cubic cadmium selenide (F-43m)
functional: LDA
density: 5.837 g/cm³
mean distance to the nearest neighbour: 2.605 Å
lattice constant a: 6.016 Å
mean distance from the Cd site to its 4 nearest neighbours: 2.605 Å
experiment: density 5.66 g/cm³ (zinc blende), a = 6.1 Å (zincblende)

pyrite-type iron ditelluride (Pa-3)
functional: rev-vdW-DF2
density: 8.450 g/cm³
mean distance to the nearest neighbour: 2.580 Å
lattice constant a: 6.253 Å
shortest distance from Fe to another atom: 2.580 Å
experiment: a = 6.294 Å; FeTe2 (frohbergite, Pnnm): density 8.094 g/cm³ (X-ray)

cesium lead iodide (CsPbI3) (P4/mbm)
functional: PBEsol
density: 5.076 g/cm³
mean distance to the nearest neighbour: 3.305 Å
lattice constant a: 8.602 Å
lattice constant c: 6.374 Å
shortest distance from Pb to another atom: 3.155 Å
experiment: a = 8.827, c = 6.299 Å (β, tetragonal perovskite, high-temperature phase)

lithium tungstate (Li2WO4) (Fd-3m), -1.2% biaxial strain in the (001) plane
functional: PBEsol
density: 5.852 g/cm³
mean distance to the nearest neighbour: 1.880 Å
shortest distance from O to its first shell of neighbours: 1.794 Å
longest distance from O to its first shell of neighbours: 1.794 Å
strain normal to the (001) plane: 1.334 %